{"compound": "double perovskite barium magnesium tungstate", "space_group": "Fm-3m", "method": "HSE06, corrected for spin-orbit coupling", "computed least direct gap [eV]": 4.46}
{"compound": "VOCl", "space_group": "Pmmn", "method": "r2SCAN", "remark": "in its own antiferromagnetic order", "net moment [μB/atom]": 0.00}
{"compound": "hcp zinc", "space_group": "P6_3/mmc", "method": "PBEsol", "remark": "the same as without the splitting, since it has no polar mode", "highest phonon at Γ with LO-TO splitting [cm⁻¹]": 159}
{"compound": "strontium thiogallate", "space_group": "Fddd", "system": "on the r2SCAN structure", "experiment": "band gap = 4.4 eV (orthorhombic)", "method": "G0W0@HSE06", "computed band gap [eV]": 4.89}
{"compound": "CsYHgSe3", "space_group": "Cmcm", "system": "on the r2SCAN+rVV10 structure", "experiment": "band gap = 2.54 eV (orthorhombic, single crystal, (001) face, measured on (001) crystal face)", "method": "an optimally tuned hybrid with spin-orbit coupling", "computed least direct gap [eV]": 2.73}
{"compound": "niobium iron antimonide", "space_group": "F-43m", "experiment": "Debye temperature = 375 K (polycrystal, calorimetric, C/T vs T² fit below 11 K)", "method": "vdW-DF2", "longitudinal speed of sound [km/s]": 5.26, "transverse speed of sound [km/s]": 2.84, "Debye temperature [K]": 352}
{"compound": "CrF2", "space_group": "P21/c", "experiment": "formation enthalpy = -757 kJ/mol (298 K)", "method": "PBEsol", "energy of formation [eV/atom]": -2.12}
{"compound": "chalcopyrite zinc germanium phosphide", "space_group": "I-42d", "system": "on the r2SCAN structure", "experiment": "smallest direct gap = 2.37 eV (chalcopyrite, 300 K, A transition, pseudodirect material)", "method": "QSGW", "computed least direct gap [eV]": 2.33}
{"compound": "Co3Sn2S2", "space_group": "R-3m", "experiment": "a = 5.359 Å (rhombohedral, 110 K)", "method": "rev-vdW-DF2", "lattice constant a [Å]": 5.353, "lattice constant c [Å]": 13.091}
{"compound": "Pb4Ga4GeS12", "space_group": "P-42_1c", "experiment": "a = 12.673, c = 6.128 Å (tetragonal)", "method": "r²SCANh", "lattice constant a [Å]": 12.774, "lattice constant c [Å]": 6.226}
{"compound": "Sc2Co", "space_group": "I4/mcm", "experiment": "a = 6.375, c = 5.616 Å (CuAl2 type)", "method": "revTPSS", "lattice constant a [Å]": 6.245, "lattice constant c [Å]": 5.564}
{"compound": "Bi2Ge3O9", "space_group": "P63/m", "method": "r²SCAN0", "computed least direct gap [eV]": 5.84}
{"compound": "rock-salt ytterbium monosulfide", "space_group": "Fm-3m", "experiment": "a = 5.691 Å", "method": "SCAN", "lattice constant a [Å]": 5.522}
{"compound": "molybdenum pentafluoride", "space_group": "C2/m", "method": "r²SCAN+rVV10", "net moment [μB/atom]": 0.00}
{"compound": "monoclinic lithium metaborate", "experiment": "volume = 9.26 Å³/atom (diffraction)", "method": "r²SCAN+rVV10", "volume [Å³/atom]": 8.9}
{"compound": "EuBiW2O9", "space_group": "Pnma", "method": "r2SCAN", "spin moment of Eu [μB]": 5.93}
{"compound": "strontium tetraborate", "space_group": "Pmn2_1", "experiment": "volume = 8.37 Å³/atom (diffraction)", "method": "rVV10", "volume [Å³/atom]": 8.6}
{"compound": "diaspore (AlO(OH))", "space_group": "Pnma", "experiment": "a = 9.425 Å (Pbnm b is Pnma a, on the paper's own axes)", "method": "HSE06", "lattice constant a [Å]": 9.406, "lattice constant b [Å]": 2.839, "lattice constant c [Å]": 4.404}
{"compound": "TbScO3", "space_group": "Pnma", "system": "on the r2SCAN structure", "experiment": "TbScO3 (Pnma): band gap = 5.61 eV (film, ellipsometry)", "method": "G0W0@HSE06", "remark": "4f levels left out", "computed band gap [eV]": 7.61}
{"compound": "thortveitite-type Mn2P2O7", "space_group": "C2/m", "method": "HSE06", "computed band gap [eV]": 5.40}
{"compound": "carlinite (thallium(I) sulfide)", "experiment": "band gap = 1.12 eV (anti-CdI2-type superstructure, optical absorption)", "method": "HSE06+D3", "computed band gap [eV]": 1.23}
{"compound": "natrotantite (Na2Ta4O11)", "experiment": "volume = 11.92 Å³/atom (293 K, diffraction)", "method": "revPBE", "volume [Å³/atom]": 12.5}
{"compound": "orthorhombic LaFeO3", "space_group": "Pnma", "experiment": "saturation moment per atom = 0.0088 μB (orthorhombic perovskite, single crystal, in a saturating field, weak ferromagnetic moment of canted antiferromagnet, bulk)", "method": "HSEsol", "remark": "in its own antiferromagnetic order", "net moment [μB/atom]": 0.00}
{"compound": "alpha-lithium zinc phosphate", "method": "RPBE", "energy of formation [eV/atom]": -2.02}